In$_2$Cu$_2$AgNi (P$\bar{6}$m2, No. 187), at 4.5 gigapascals by DFT (PBEsol) -> electronic DOS in a window of about ±0.2 eV centered on the Fermi energy 0.317 states/eV per atom
AgPtMo$_2$ (Pmm2, No. 25) by PET-OMat-S (machine-learned potential) -> incompressibility 214 GPa
BaSrZr2O6 (P4/mmm), P4/mmm order with 33% unlike pairs by rigid-ion Morse (force field) (remark: doubtful: the cells may differ in a second way, such as a distortion that only some of them made, so their differences needn't come from the stated change) -> mean atomic volume 15 Å³ per atom
Mo$_2$Ta$_2$O$_{11}$ (R$\bar{3}$m, No. 166), at 4 gigapascals by r2SCAN+D3(BJ)-ATM -> mean atomic volume 14 Å³ per atom
Nb2O5 (Pmmn), -1% uniaxial strain along [001] by DFT (PBE) -> calculated E$_g$ 2.1 eV; vs measured: Nb2O5 (phase not stated): band gap = 3.4 eV (n-type)
PdK$_2$C$_2$ (P$\bar{3}$m1, No. 164) by r2SCAN meta-GGA -> elastic stiffness c33 261.3 GPa, elastic stiffness c44 5.96 GPa, isotropic Poisson ratio (VRH) 0.311
Ca$_2$SbPO$_6$ (Fm$\bar{3}$m, No. 225) by MACE-MPA-0 (machine-learned potential) -> elastic stiffness c11 223.3 GPa, elastic stiffness c12 99.70 GPa, elastic stiffness c44 -113.4 GPa
YInGeSiO7 (P1), +2% biaxial strain in the (001) plane, other dimensions held by DFT (PBE) (remark: doubtful) -> hole effective mass (harmonic mean over directions) 2.299 m₀
SrCdBiF (P4/nmm), on the lattice of SrCdSbF by HSE06@PBE -> calculated E$_g$^dir 1.289 eV
Pt$_2$Co$_2$SiPd$_3$ (Pm, No. 6) by PET-OMat-S (machine-learned potential) -> mean atomic volume 14 Å³ per atom
rubidium hexafluoroarsenate(V) (R$\bar{3}$, No. 148) by DFT (PBEsol) -> calculated E$_g$^dir 5.193 eV
AlGa$_7$As$_8$ (Cm, No. 8) by DFT (PBE) -> mean atomic volume 24 Å³ per atom
Al$_2$NP (P3m1, No. 156), -1.2% (10$\bar{1}$0) biaxial strain by SCAN -> ΔE vs. the undeformed cell 3.620 meV per atom, average of the two in-plane principal stresses (tension taken as positive) -3.244 GPa
Ga$_2$TeSe, two-dimensional structure by DFT (PBE) (remark: doubtful) -> ionization potential (IP) 5.6 eV
Hg$_6$CdSe$_2$Te$_5$ (R3m, No. 160) by DFT-LDA -> mean atomic volume 32 Å³ per atom
MoWS4 (P-6m2), -1% biaxial strain in the (0001) plane by PBE+D3(BJ) -> calculated E$_g$ 0.8 eV; vs measured: unstrained MoWS4 (alloy, P63/mmc): band gap = 1.4 eV (photoluminescence at ambient conditions)